Simulation summary

Within DFT (PBEsol), ErCoAgB₂ (I4̄m2) is found to have a formation energy of -0.07 eV atom⁻¹.
TiVWGe₆ (P2) (+2.4% uniaxial strain along [010], other dimensions held) was studied in DFT (PBE), where its avg. NN distance r_NN equals 2.675 Å, its shortest Ti–neighbor distance in the first coordination shell equals 2.702 Å and its longest Ti–X distance (X = first-shell neighbor) equals 2.858 Å.
AlB2-type MgB2 (P6/mmm) (at 3 GPa) was studied in PW91, where its electronic density of states near the Fermi level (within about 0.2 eV) equals 0.232 states/eV per atom, its average band velocity magnitude at E_F equals 8.348 10⁵ m/s, its directionally averaged bare plasma frequency equals 7.097 eV, its ħω_p,ab equals 7.192 eV, its free-carrier plasma energy in the c direction equals 6.902 eV and its direction-averaged ρλ equals 8.950 10⁻¹⁶ Ω m². In experiments on MgB2 (P6/mmm), the plasma energy is 6.3 eV (roughly, along c, from the spectral weight below 1.7 eV, at room temperature, by ellipsometry and reflectivity, on a single crystal). In experiments on MgB2 (P6/mmm) at ambient pressure, the plasma energy is 6.3 eV (in the basal plane, 295 K, ellipsometry and reflectivity).
Within GFN1-xTB (tight binding), 6H-SiC (P63mc) (started as P63mc) is found to have a total energy with respect to the R3m structure of -658.3 meV/atom.
Within DFT (PBEsol), NiPtAg₆Cu₈ (Pm) (+1.2% biaxial strain in the (010) plane) (remark: doubtful) is found to have an elastic strain energy of 2.808 meV/atom.
Within DFT-LDA, Mg₅CdO₆ (C2/m) (remark: doubtful) is found to have a hole eff. mass (directional harmonic avg.) of 2.931 m0.
Within r2SCAN meta-GGA, HfSiCSn (Cm) (at 0.5 GPa) is found to have a V/N of 18.1 Å³ per atom.
MgCd₂Te₃ (P6₃mc) was studied in DFT (PBE), where its B_0 equals 35 GPa.
Within CHGNet 0.3.0 (machine-learned potential), CoNiO₂ (P2/m) (-2% biaxial strain in the (010) plane) is found to have a V/N of 9.4 Å³ per atom.
Within r2SCAN meta-GGA, GaAlBN3 (Cm) is found to have a theoretical smallest direct gap of 2.882 eV.
wurtzite zinc sulfide (-1.5% biaxial strain in the (0001) plane, other dimensions held) was studied in HSE06@PBE, where its theoretical smallest direct gap equals 3.320 eV. When unstrained ZnS (2H, P63mc) is measured, the band gap is 3.91 eV (2 K, gap at Gamma).
TiSnS2Se2 (C2/m) (+3% uniaxial strain along [010]) was studied in PBE+D3(BJ), where its V/N equals 22.4 Å³ per atom.
Within r2SCAN meta-GGA, Cr₃AlN (Pm3̄m) is found to have a formation energy of -0.16 eV atom⁻¹.
Within DFT (PBE), TiTaO₄ (Pmn2₁) is found to have a longest O–X distance (X = first-shell neighbor) of 2.104 Å.
Within DFT (PBE), BiRuFe₂O₆ (R3) is found to have a net magnetization of 0.10 μ_B/atom.
HfTiN (Pmn2₁) was studied in DFT (PBEsol), where its formation energy equals -1.41 eV atom⁻¹.
Within PBE+D4, BN (boron nitride) (F4̄3m) (+1% biaxial strain in the (001) plane) is found to have an elastic strain energy of 3.064 meV/atom and an average in-plane stress (tensile positive) of 8.646 GPa.
Within r2SCAN meta-GGA, Cd₄GeSiO₈ (I4̄) is found to have a hole eff. mass (directional harmonic avg.) of 2.051 m0.
argutite (germanium dioxide) (+1.5% shear strain between [110] and [001]) was studied in DFT (PBE), where its hole eff. mass (directional harmonic avg.) equals 1.349 m0, its elastic strain energy equals 0.890 meV/atom and its shearing stress equals 1.944 GPa.
Within DFT (PBE), CaMnO₂ (C2/m) (-2.4% biaxial strain in the (001) plane, other dimensions held) (remark: doubtful) is found to have an electron band mass of 1.06 m0.
Within r2SCAN meta-GGA, ScAlN₂ (C2/m) is found to have a theoretical band gap E_g of 1.18 eV.
Within DFT-LDA, Ba₂BiTaO₆ (I4/m) (-1.2% uniaxial strain along [001]) is found to have a V/N of 15.0 Å³ per atom.
rutile WO2 (P42/mnm) was studied in LDA (VWN), where its electronic density of states near the Fermi level (within about 0.2 eV) equals 0.294 states/eV per atom.
SrCaHf2O6 (I-42m) was studied in r²SCAN+rVV10, where its theoretical smallest direct gap equals 4.793 eV.
Sn₃GeSi₂N₈ (Pm) (+0.8% biaxial strain in the (010) plane) was studied in PBE0@PBE, where its theoretical smallest direct gap equals 3.029 eV.
Fe3Co2Cu7 (P-4m2) was studied in MACE-MPA-0 (machine-learned potential), where its V/N equals 11.9 Å³ per atom.
Ti₅CN₄ (R3̄m) (-3% biaxial strain in the (11-20) plane, other dimensions held) was studied in DFT (PBEsol), where its electronic density of states near the Fermi level (within about 0.2 eV) equals 0.349 states/eV per atom, its elastic strain energy equals 41.00 meV/atom and its average in-plane stress (tensile positive) equals -24.65 GPa.
Within DFT (PBEsol), HfZrCrN3 (P3m1) is found to have a length of lattice vector a of 3.151 Å, a length of lattice vector c of 7.307 Å, a crystal density of 9.615 g/cm^3, an avg. NN distance r_NN of 2.156 Å, a shortest Hf–neighbor distance in the first coordination shell of 2.189 Å and a longest Hf–X distance (X = first-shell neighbor) of 2.233 Å.
Within rSCAN, B1 strontium sulfide (remark: without LO-TO splitting) is found to have a maximum zone-center phonon frequency (no LO-TO splitting) of 187 cm^-1. Measurements on it find a zone-centre TO phonon of 194 cm⁻¹ (NaCl type).
Within PBE+D3(BJ), WMoSe₃S (P3m1) is found to have a length of lattice vector a of 3.246 Å, a length of lattice vector c of 12.58 Å, a crystal density of 7.936 g/cm^3 and an avg. NN distance r_NN of 2.490 Å.
Within r²SCAN+D3(BJ), Bi₂Se₂ICl (Pmn2₁) is found to have a crystal density of 6.642 g/cm^3, an avg. NN distance r_NN of 2.836 Å, a length of lattice vector a of 4.149 Å, a unit-cell edge length b of 8.668 Å, a length of lattice vector c of 10.27 Å and a ⟨d_NN⟩ (Se site, 3-fold coordination) of 2.810 Å.
Within DFT (PBEsol), a two-dimensional crystal of GeBi₂Te₄ (+1% biaxial strain in its plane) is found to have an elastic strain energy of 1.218 meV/atom and an average in-plane stress (tensile positive) of 1.035 N/m.